{"compound": "NiScAs", "space_group": "F-43m", "system": "biaxially strained by -1.5% in the (001) plane, cell otherwise fixed", "method": "PBEsol", "theoretical minimum direct band gap [eV]": 1.345}
{"compound": "PbCs2F2Cl2", "space_group": "I4/mmm", "method": "HSE06", "theoretical minimum direct band gap [eV]": 4.447}
{"compound": "Sc2InGaN4", "space_group": "Amm2", "method": "r2SCAN", "theoretical minimum direct band gap [eV]": 2.403}
{"compound": "KSeO2H", "space_group": "P21/m", "method": "RS-DDH", "theoretical minimum direct band gap [eV]": 5.172}
{"compound": "Al2SiSe", "space_group": "I-42d", "method": "r2SCAN", "theoretical minimum direct band gap [eV]": 1.651}
{"compound": "LuBa2PO6", "space_group": "Fm-3m", "system": "biaxially strained by +1.6% in the (001) plane, cell otherwise fixed", "method": "HSE06", "theoretical minimum direct band gap [eV]": 5.972, "strain energy per atom [meV/atom]": 7.660, "mean in-plane normal stress in the tension-positive convention [GPa]": 5.861}
{"compound": "Ga2SeTe2", "space_group": "Imm2", "method": "HSE06", "theoretical minimum direct band gap [eV]": 1.960, "measured": "Ga2SeTe2 (defect zincblende with ordered vacancy planes, F-43m): band gap 1.22 eV (optical transmission and reflectance)"}
{"compound": "Hg3SbI3", "space_group": "Pm", "method": "HSE06", "theoretical minimum direct band gap [eV]": 0.860}
{"compound": "Zn2BeS3", "space_group": "Imm2", "method": "vdW-DF3-opt2", "theoretical minimum direct band gap [eV]": 2.787}
{"compound": "MgO", "space_group": "Pm-3m", "method": "PBEsol", "theoretical minimum direct band gap [eV]": 3.496, "measured": "MgO (rocksalt, Fm-3m): band gap 7.5 eV (direct)"}
{"compound": "SrO2", "space_group": "Pa-3", "method": "DD-r²SCANH", "theoretical minimum direct band gap [eV]": 6.806}
{"compound": "Fr2NbSeI5", "space_group": "I4mm", "system": "on the lattice of Fr2NbSeBr5", "method": "HSE06", "theoretical minimum direct band gap [eV]": 1.326}